Au₃K₃P₂ (R-3m, rhombohedral) by r2SCAN+rVV10 (remark: without LO-TO splitting) -> ω_max(Γ) 348 cm-1
Ga₆MgZn (Fm-3m, cubic) by r²SCAN -> magnetic moment per atom 0.00 μB/atom
Al₃Hf₄ (P6/mmm, hexagonal) by r2SCAN+rVV10 -> degree of current spin polarization (negative when minority-spin dominated) 0.0 %, rms Fermi velocity 5.24 10⁵ m/s, smallest principal value of the plasma frequency tensor 2.71 eV, resistivity–MFP product 22.1 10⁻¹⁶ Ω m², (ρλ)_min (best transport axis) 12.3 10⁻¹⁶ Ω m², resistivity times electron mean free path along the axis where the product is largest 36.8 10⁻¹⁶ Ω m²
InLiPd₄Si (P4/mmm, tetragonal) by GGA-PBEsol -> V/N 15.1 A^3/atom
As₈O₁₁ (P1, triclinic) by r²SCAN -> formation energy per atom -1.17 eV/atom
AuPtTh (I4/mmm, tetragonal) by GGA-PBEsol -> electrical resistivity due to phonon scattering at 300 K along the least resistive direction 13.84 μΩ·cm, resistivity anisotropy ρ_max/ρ_min 1.72, Ziman resistivity ρe-ph at T = 77 K 3.57 μΩ·cm, temperature coefficient of the phonon-limited resistivity at 300 K 0.34 % per K, Drude relaxation time at 300 K 14.3 fs, PBEsol plasma energy 4.62 eV
AgS₂Sc (Cmmm, orthorhombic) by r²SCAN -> magnetic moment per atom 0.00 μB/atom
florenskyite (FePTi) by r²SCAN -> magnetic moment per atom 0.00 μB/atom
BaGeN2 (Cmce) by r2SCAN with independent particles and HSE06's gap -> ε∞ (IPA) 5.08, Vd 21.2, spread of the absorption onset energy E_onset between polarisations 0.28 eV, absorption coefficient at 589 nm 0.00 per μm
Li₂O₆TeZr (R3, rhombohedral) by r2SCAN+rVV10 -> V/N 10.6 A^3/atom [measured: volume = 10.69 Å³/atom (diffraction)]
Li3Cu2P2 (R-3m) by GGA-PBEsol -> magnetic moment per atom 0.00 μB/atom
LiNbPtZn (F-43m, cubic) by r²SCAN -> magnetic moment per atom 0.00 μB/atom
LaSiZn (P-6m2, hexagonal) by r²SCAN -> ρ_calc 5.68 g/cm³, density of states at the Fermi level 0.60 per eV per atom
Cu₃P₈Si₅ (C2, monoclinic) by r²SCAN -> V/N 17.8 A^3/atom
FH₂PdSr (P4/mmm, tetragonal) by r²SCAN -> formation energy per atom -1.34 eV/atom
CuSi4P3 (Pmm2) by r²SCAN -> magnetic moment per atom 0.00 μB/atom
GeHf₂ (I4/mcm, tetragonal) by r²SCAN -> V/N 19.2 A^3/atom
Br₃Li₂Na (Cmc2₁, orthorhombic) by HSE -> calculated direct band gap 5.66 eV
Ga₂PbS₆Si (P1, triclinic) by r2SCAN+rVV10 -> lowest zone-centre optical mode frequency 34 cm-1, highest zone-centre vibrational frequency including the LO shift 563 cm-1, mean infrared-active phonon frequency 43 cm-1
magnesium tetrahydridoborate (I-4m2, tetragonal) by r²SCAN -> formation energy per atom -0.25 eV/atom
As₂K₂Pt (Cmmm, orthorhombic) by r2SCAN+rVV10 -> magnetic moment per atom 0.00 μB/atom
CsCuCd3Te4 (Cm) by r2SCAN+rVV10 -> V/N 34.0 A^3/atom
CIn₂Pb₅Zr₂ (R-3m, rhombohedral) by r²SCAN -> magnetic moment per atom 0.00 μB/atom
ZnGa (R-3m) by r2SCAN+rVV10 -> ρ_calc 7.08 g/cm³, energy relative to competing phases 73 meV per atom, energy of cohesion 2.28 eV/atom, density of states at the Fermi level 0.25 per eV per atom
zinc germanium dinitride (Pmc2₁, orthorhombic) by an optimally tuned hybrid with spin-orbit coupling -> calculated bandgap energy 2.98 eV [measured: ZnGeN2 (orthorhombic, Pna21): band gap = 3.3 eV (direct)]
ZrSeS2 (Pm) by HSE06+D3 -> V/N 20.5 A^3/atom
BaPRu (P4/nmm, tetragonal) by r2SCAN, for the best-conducting or the mean polarisation -> Epl of the lowest plasmon mode (best-conducting or average polarization) 10.34 eV
BaCs₄I₆ (P4/mmm, tetragonal) by HSE -> calculated bandgap energy 3.89 eV
tetragonal perovskite barium metatitanate by HSE (remark: without LO-TO splitting) -> ω_max(Γ) 585 cm-1 [measured: highest zone-centre phonon = 520 cm⁻¹ (tetragonal perovskite, powder, 300 K, Raman spectroscopy)]
CsH₃Mg (R-3m, rhombohedral), carriers: holes by PBEsol, with HSE06's band energies -> hole mobility along the highest-mobility axis (full matrix elements) 39 cm2/V·s, basal-plane hole mobility (tetragonal, trigonal or hexagonal crystal) 18 cm2/V·s, hole mobility μh along the tetragonal, trigonal or hexagonal c axis 39 cm2/V·s, weighted hole mobility μ(m*_DOS/me)^(3/2) 140 cm2/V·s, hole transport lifetime τtr 17 fs, p-type Seebeck coefficient magnitude predicted by that model for 10¹⁸ carriers/cm³ 590 uV/K
NaAsS2 (C2/c) by r²SCAN -> calculated direct band gap 1.70 eV [measured: NaAsS2 (P21/c): band gap = 2.23 eV]
As2Te2Se (R-3m) by rev-vdW-DF2 -> magnetic moment per atom 0.00 μB/atom